Simulation summary

r²SCAN gives RbIO4 (I41/a) a high-frequency dielectric constant of 2.56, an ionic contribution to the dielectric constant of 2.77, an index of refraction (n) of 1.60, a double refraction of 0.023, an electronic zero-frequency reflectivity R(0) of 0.053 and an electronic polarizability α_e of 9.35 Å³ per formula unit. Measurements on it find a refractive index of 1.621 (powder, at 589 nm, along c, grain immersion in white light).

HSE06 predicts that CoLiF4 (P21/c) has a high-frequency dielectric constant of 2.50, an index of refraction (n) of 1.58, a double refraction of 0.028, an electronic zero-frequency reflectivity R(0) of 0.051 and an electronic polarizability α_e of 5.09 Å³ per formula unit.

HSE06 predicts that Ca3SeS2 (P-3m1) has a high-frequency dielectric constant of 4.63, an index of refraction (n) of 2.15, a double refraction of 0.005, an electronic zero-frequency reflectivity R(0) of 0.134 and an electronic polarizability α_e of 18.9 Å³ per formula unit.

HSE06 gives delafossite AgScO2 (R-3m) a high-frequency dielectric constant of 4.80, an index of refraction (n) of 2.19, a double refraction of 0.083, an electronic zero-frequency reflectivity R(0) of 0.139 and an electronic polarizability α_e of 7.35 Å³ per formula unit.

r²SCAN+U and HSE06 gives FeCs2O4 (Pnma) a high-frequency dielectric constant of 2.90, an ionic contribution to the dielectric constant of 4.37, an index of refraction (n) of 1.70, a double refraction of 0.014, an electronic zero-frequency reflectivity R(0) of 0.068 and an electronic polarizability α_e of 13.6 Å³ per formula unit.

HSE06 gives SrBa3Sb2O9 (P-1) a high-frequency dielectric constant of 3.42, an index of refraction (n) of 1.85, a double refraction of 0.022, an electronic zero-frequency reflectivity R(0) of 0.089 and an electronic polarizability α_e of 26.2 Å³ per formula unit.

HSE06 gives Cr3GaMn2S8 (R-3m) a high-frequency dielectric constant of 7.18, an index of refraction (n) of 2.68, a double refraction of 0.053, an electronic zero-frequency reflectivity R(0) of 0.208 and an electronic polarizability α_e of 41.9 Å³ per formula unit.

r²SCAN+U and HSE06 predicts that CrBaAsO6 (P312) has a high-frequency dielectric constant of 4.27, an ionic contribution to the dielectric constant of 9.83, an index of refraction (n) of 2.07, a double refraction of 0.332, an electronic zero-frequency reflectivity R(0) of 0.121 and an electronic polarizability α_e of 15.2 Å³ per formula unit.

r²SCAN and r²SCAN+rVV10 gives Bi4Mg5Sr (P-3m1) a high-frequency dielectric constant of 12.2, an ionic contribution to the dielectric constant of 10.2, an index of refraction (n) of 3.50, a double refraction of 0.097, an electronic zero-frequency reflectivity R(0) of 0.308 and an electronic polarizability α_e of 55.8 Å³ per formula unit.

r²SCAN and r²SCAN+rVV10 gives MgIn2SnAs4 (I-42m) a high-frequency dielectric constant of 11.0, an ionic contribution to the dielectric constant of 2.62, an index of refraction (n) of 3.31, a double refraction of 0.056, an electronic zero-frequency reflectivity R(0) of 0.287 and an electronic polarizability α_e of 40.7 Å³ per formula unit.

HSE06 predicts that WSiO5 (C2/c) has a high-frequency dielectric constant of 4.09, an index of refraction (n) of 2.02, a double refraction of 0.343, an electronic zero-frequency reflectivity R(0) of 0.114 and an electronic polarizability α_e of 10.7 Å³ per formula unit.

r²SCAN predicts that BiCa3O3Cl3 (Pnma) has a high-frequency dielectric constant of 3.42, an ionic contribution to the dielectric constant of 13.8, an index of refraction (n) of 1.85, a double refraction of 0.036, an electronic zero-frequency reflectivity R(0) of 0.089 and an electronic polarizability α_e of 21.2 Å³ per formula unit.

HSE06 predicts that CoSbS (Pbca) has a high-frequency dielectric constant of 16.2, an index of refraction (n) of 4.03, a double refraction of 0.164, an electronic zero-frequency reflectivity R(0) of 0.363 and an electronic polarizability α_e of 10.1 Å³ per formula unit.

HSE06 gives SrBa3Te4 (Cmmm) a high-frequency dielectric constant of 5.27, an index of refraction (n) of 2.30, a double refraction of 0.002, an electronic zero-frequency reflectivity R(0) of 0.155 and an electronic polarizability α_e of 46.7 Å³ per formula unit.

r²SCAN and r²SCAN+rVV10 predicts that KI (Pm-3m) has a high-frequency dielectric constant of 3.13, an ionic contribution to the dielectric constant of 4.40, an index of refraction (n) of 1.77, a double refraction of 0.000, an electronic zero-frequency reflectivity R(0) of 0.077 and an electronic polarizability α_e of 7.55 Å³ per formula unit. As measured, KI (NaCl structure, Fm-3m) has an electronic permittivity of 2.69 (square of refractive index). As measured, KI (cubic, Fm-3m) has a refractive index of 1.7184 (at 405 nm).

HSE06 gives Cd2TeS (R3m) a high-frequency dielectric constant of 6.27, an index of refraction (n) of 2.50, a double refraction of 0.016, an electronic zero-frequency reflectivity R(0) of 0.184 and an electronic polarizability α_e of 18.0 Å³ per formula unit.